First-principles data

Within BEEF-vdW, InGaBi2S2 (Cm) is found to have an average volume per atom of 31.9 Å³/atom.

Within PET-OMat-S (machine-learned potential), CuAgIn2S4 (I-4) is found to have an average volume per atom of 23.4 Å³/atom.

ordered Cs0.2Rb0.8Cl (Immm) was studied in r2SCAN, where its average volume per atom equals 37.6 Å³/atom.

Within r2SCAN, ordered Mg0.5Zn0.5S0.25Te0.75 (Pmm2) is found to have an average volume per atom of 28.4 Å³/atom.

Within r2SCAN, ordered TlAuSe1.5S0.5 (Amm2) (uniaxially strained by +1.2% along [010]) is found to have an average volume per atom of 27.3 Å³/atom.

K2SnMg2Te4 (C2/m) was studied in r2SCAN, where its average volume per atom equals 35.0 Å³/atom.

hexagonal lanthana (P-3m1) (uniaxially strained by -3% along [11-20]) was studied in optB88-vdW, where its average volume per atom equals 16.5 Å³/atom. In experiments on unstrained La2O3 (Ia-3), the volume is 18.62 Å³/atom (diffraction).

CsAuPbTe2 (Cmme) was studied in optB88-vdW, where its average volume per atom equals 41.0 Å³/atom.